DFT results

Crystal  Space group  System  Functional  Remark  Result  observed
tetragonal Br2Ca3ISb  P4/mmm  -  GGA-PBEsol  -  lowest optical phonon at the zone centre (negative if imaginary) 11.93 cm⁻¹  -
tetragonal HgMgTe2  P-4m2  ε_biax = -1% in the (001) plane  HSE  -  volume 34 Å³ per atom  -
CaIrCuZn  R3m  -  GGA-PBEsol  without LO-TO splitting  highest zone-center phonon 251 cm⁻¹  -
cubic HgNi  Pm-3m  -  r2SCAN+rVV10  -  volume 15 Å³ per atom  HgNi (P4/mmm): volume 13.98 Å³/atom (diffraction)
LaAu5Zn  I-4m2  -  PET-OMat-S (machine-learned potential)  without LO-TO splitting  highest zone-center phonon 171 cm⁻¹  -
cubic AgCu4La  F-43m  -  r²SCAN  -  volume 16 Å³ per atom  -
trigonal Ba3Nb2O9Sr  P-3m1  ε_biax = -1.5% in the (10-10) plane  HSE  -  theoretical smallest direct gap 4.592 eV; energy relative to the unstrained cell 3.873 meV/atom; mean in-plane stress, positive in tension -2.672 GPa  -
orthorhombic MoSi2Ti3  Fmm2  [010] axis strained uniaxially by -1%  GGA-PBEsol  without LO-TO splitting  highest zone-center phonon 465 cm⁻¹  -